According to HSE, Mn2Ti3Nb(PO4)6 [R3] has a calculated minimum direct band gap of 1.35 eV.
According to HSE, orthorhombic CsMoO2F3 [Imma, orthorhombic] has a calculated minimum direct band gap of 5.18 eV and a calculated band gap including spin-orbit coupling of 5.13 eV.
According to GW (G0W0 from r²SCAN), HfZrSi2O8 [I-4m2] has a calculated minimum direct band gap of 7.85 eV, a Z factor at the valence band edge of 0.79, a quasiparticle residue at the bottom of the conduction band of 0.82, a calculated band gap including spin-orbit coupling of 7.47 eV and a calculated lowest direct energy gap with spin–orbit effects of 7.85 eV.
According to HSE, triclinic CsKMo3O10 [P-1, triclinic] has a calculated minimum direct band gap of 4.83 eV and a calculated band gap including spin-orbit coupling of 4.77 eV.
According to r²SCAN, tetragonal KTlCdF4 [I4mm, tetragonal] has a calculated minimum direct band gap of 4.33 eV and a calculated band gap including spin-orbit coupling of 4.11 eV.
According to HSE, alpha-PbCl2-type manganese difluoride has a calculated minimum direct band gap of 5.45 eV. As measured, MnF2 (rutile, P42/mnm) has a band gap of 9.0 eV.
According to HSE, monoclinic Cs2CdNp2S6 [C2/m, monoclinic] has a calculated minimum direct band gap of 2.40 eV.
At the r²SCAN+rVV10 level, BaTmAuTe3 [Cmcm] (remark: 4f levels left out) shows a calculated minimum direct band gap of 1.11 eV, a calculated band gap including spin-orbit coupling of 0.67 eV and a calculated lowest direct energy gap with spin–orbit effects of 0.94 eV.
At the HSE level, orthorhombic C5H6Br2N2O2 [Pnma, orthorhombic] shows a calculated minimum direct band gap of 4.29 eV and a calculated band gap including spin-orbit coupling of 4.29 eV.
According to HSE, cubic cesium monosilicide (CsSi) [P-43n, cubic] has a calculated minimum direct band gap of 2.13 eV and a calculated band gap including spin-orbit coupling of 2.13 eV.
At the HSE level, triclinic C8H9NOS [P-1, triclinic] shows a calculated minimum direct band gap of 4.47 eV and a calculated band gap including spin-orbit coupling of 4.47 eV.
At the HSE level, orthorhombic Mn3TeO8 [Cmc21, orthorhombic] shows a calculated minimum direct band gap of 2.72 eV and a calculated band gap including spin-orbit coupling of 2.71 eV.
According to r²SCAN, hexagonal Zn2WMoN4 [P-6m2, hexagonal] has a calculated minimum direct band gap of 1.72 eV and a calculated band gap including spin-orbit coupling of 0.43 eV.
According to HSE, monoclinic Cu4VCl6F [Cm, monoclinic] has a calculated minimum direct band gap of 1.07 eV.
According to HSE, ilmenite-type MgGeO3 [R-3] has a calculated minimum direct band gap of 6.08 eV and a calculated band gap including spin-orbit coupling of 5.94 eV. Experiment gives MgGeO3 (Pbca) an optical gap of 5.68 eV (polycrystal, 295 K, diffuse reflectance).
At the r²SCAN level, monoclinic ZrTiPd2Sn2 [Pm, monoclinic] shows a calculated minimum direct band gap of 0.55 eV and a calculated band gap including spin-orbit coupling of 0.52 eV.